| Compound | Space group | System | Method | Remark | Highest optical phonon frequency at Γ [cm-1] | measured |
|---|---|---|---|---|---|---|
| KLaS2 | R-3m | - | r²SCAN | without LO-TO splitting | 244 | - |
| Sr2HfO4 | Pbam | - | PBEsol | without LO-TO splitting | 631 | - |
| MgBe5S2Te4 | P3m1 | [0001] axis strained by +3%, remaining dimensions unchanged | r²SCAN | without LO-TO splitting | 579 | - |
| TiCr2 | Fd-3m | +1% uniaxial strain along [111], other dimensions held | r²SCAN | without LO-TO splitting | 402 | - |
| CoNi7 | Fm-3m | on the lattice of CoIr7 | HSE06 | without LO-TO splitting | 191 | - |
| Cd2SSe | I4_1/amd | (001) in-plane biaxial strain of -1.5% | PBEsol | without LO-TO splitting | 229 | - |
| ZrTe | P-6m2 | [11-20] axis strained by +1.5%, remaining dimensions unchanged | WC | without LO-TO splitting | 202 | - |
| akimotoite (MgSiO3) | R-3 | - | r²SCAN | without LO-TO splitting | 797 | highest zone-centre phonon 802 cm⁻¹ (powder, 293 K, Raman spectroscopy) |
| ZnSnSe | P3m1 | with the lattice vectors of HgSnSe | r²SCAN | without LO-TO splitting | 118 | - |
| Rb2MgSiO4 | I-42m | - | HSE06 | without LO-TO splitting | 882 | - |
| MgSnF6 | Fm-3m | - | PBEsol | without LO-TO splitting | 639 | - |
| MgLa2SnO6 | R-3 | uniaxial [0001] strain of +1.6% | HISS | without LO-TO splitting | 717 | unstrained MgLa2SnO6 (P21/c): highest zone-centre phonon 668.6 cm⁻¹ (powder, Raman) |
| GeSi2 | P-3m1 | under 0.5 GPa pressure | PBEsol | without LO-TO splitting | 491 | - |
| Zn4HgSeTe4 | I-4 | - | Stillinger-Weber (force field) | without LO-TO splitting | 301 | - |
| half-Heusler TiPtGe | F-43m | (001) in-plane biaxial strain of +0.8% | PET-OMat-S (machine-learned potential) | without LO-TO splitting | 235 | - |
| NbMoSi2C4 | P3m1 | under 4 GPa pressure | r²SCAN | without LO-TO splitting | 773 | - |